Computed values

PdBi (P-43m, #215) / DFT (r2SCAN) / volume 22.3 A^3/atom; vs expt.: PdBi (P63/mmc): volume 22.04 Å³/atom (diffraction)
KCo2ScSe4 (P-3m1) / r2SCAN+rVV10 / calculated minimum direct band gap 0.96 eV
Ba2MnSb2O (I-4m2) / DFT (r2SCAN) / magnetization M 0.00 μB per atom
Y2Th4O11 (Cm) / DFT (r2SCAN) / density ρ 8.37 g/cm3 / energy of cohesion 7.76 eV per atom